First-principles data

1. Mn1 S3 Si1, two-dimensional (2D) nanosheet: rev-vdW-DF2 average nearest-neighbour interatomic distance 2.321 angstrom, vertical distance between the top and bottom atoms 5.603 angstrom, a 3.337 angstrom, ⟨d⟩ from the Mn site to its 3 NNs 2.288 angstrom
2. Co3 Ni2 Pd2 (space group No. 160): PET-OMat-S (machine-learned potential) cell volume per atom 12.3 Å³ per atom
3. Al1 N5 Sc3 Y1 (space group No. 44), +2.4% biaxial (010) strain at constant perpendicular cell length: DFT-r2SCAN strain energy 19.14 meV per atom, mean in-plane stress (negative in compression) 10.72 GPa
4. platinum diselenide, two-dimensional (2D) nanosheet, +2.4% equibiaxial in-plane strain: DFT-r2SCAN electron affinity (EA) 4.52 eV
5. Ir1 Ni1 Ru2 Si8 (space group No. 160), under 15 GPa: DFT-PBE average DOS within approximately ±0.4 eV of the Fermi level 0.341 states/eV per atom
6. cadmium chromium sulfide thiospinel: r2SCAN+rVV10 hole effective mass (harmonic mean over directions) 4.336 m0, maximum local spin moment 2.791 μB [expt.: ordered moment 3 μB (normal cubic spinel, single crystal, for Cr, 2 K, SQUID magnetometry)]
7. wolframite-type scandium niobate, ε_biax = +1% in the (001) plane: DFT-r2SCAN a 4.876 angstrom, unit-cell parameter b 5.751 angstrom, lattice constant c 5.057 angstrom, crystallographic density D_x 4.727 g/cc, average nearest-neighbour interatomic distance 1.946 angstrom, minimum first-shell coordination distance d_min of O 1.886 angstrom
8. Mn3 O6 S1 (space group No. 146): DFT-PBEsol electron band mass 0.38 m0
9. Mo1 S1 Te1 (space group No. 156), ε_biax = -1% in the (0001) plane: DFT (LDA) calculated energy gap 0.00 eV
10. Mo1 Se2 Te2 W1 (space group No. 156), ε_biax = +2% in the (0001) plane: rev-vdW-DF2 lattice strain perpendicular to the (0001) planes -0.949 %
11. Mo1 S2 Se2 W1 (space group No. 187), under 4 GPa: SevenNet-l3i5+D3(BJ) (machine-learned potential) cell volume per atom 17.5 Å³ per atom
12. ordered Hf0.5Ti0.5Se2, two-dimensional (2D) nanosheet, +4% uniaxial strain along the shortest lattice vector: DFT (LDA) (remark: doubtful) average DOS within approximately ±0.2 eV of the Fermi level 0.120 states/eV per atom
13. MgZn3S4 (space group P3m1): DFT-PBEsol (remark: without LO-TO splitting) highest phonon wavenumber at q = 0 (without LO–TO splitting) 389 cm^-1
14. AlB2-type magnesium diboride (space group No. 191): SevenNet-0 (machine-learned potential) formation energy -0.15 eV atom⁻¹ [expt.: formation enthalpy -13.3 kcal/mol, or -0.192 eV/atom (298 K)]
15. Cu2 I1 Sb1 (space group No. 156): PBE+D3(BJ) calculated energy gap 0.00 eV
16. bronze-phase titanium dioxide, ε_biax = +1.6% in the (001) plane: DFT (LDA) (remark: doubtful) hole effective mass (harmonic mean over directions) 4.059 m0 [expt.: unstrained TiO2 (anatase, I41/amd): hole mass 0.8 m_e (298 K)]
17. Rb2La2Sb2O (space group Imm2), on the lattice of K2La2Sb2O: DFT-PBE calculated energy gap 0.00 eV
18. Al1 O6 Sc1 Y2 (space group No. 123): MACE-MPA-0 (machine-learned potential) formation energy -3.26 eV atom⁻¹
19. As4 Ge3 (space group No. 220), ε_biax = +1.6% in the (001) plane: DFT-PBEsol crystallographic density D_x 5.554 g/cc, average nearest-neighbour interatomic distance 2.478 angstrom, minimum first-shell coordination distance d_min of Ge 2.477 angstrom, d_max from Ge to its first coordination shell 2.480 angstrom, lattice strain perpendicular to the (001) planes -3.002 %
20. Ba1 Sc2 Si2 (space group No. 99): PET-OMAD-S+D3(BJ) (machine-learned potential) elastic tensor component C11 71.25 GPa, elastic tensor component C12 6.20 GPa, elastic tensor component C13 27.70 GPa, elastic tensor component C33 54.29 GPa, elastic tensor component C44 -3.98 GPa
21. Ag2 In1 O4 Sc1 (space group No. 164): DFT-PBE cell volume per atom 14.7 Å³ per atom
22. In1 Lu3 N4 (space group No. 15): r2SCAN+rVV10 (remark: doubtful: it includes the strain energy of another functional's geometry) energy difference ΔE with respect to the C2/m arrangement having 42% dissimilar-atom pairs -0.339 meV per atom
23. Na4 Pt1 Ru1 Sb4 (space group No. 12): r2SCAN+rVV10 average DOS within approximately ±0.2 eV of the Fermi level 0.346 states/eV per atom
24. CsCl-type TiFe: DFT-PBEsol (remark: without LO-TO splitting) highest phonon wavenumber at q = 0 (without LO–TO splitting) 252 cm^-1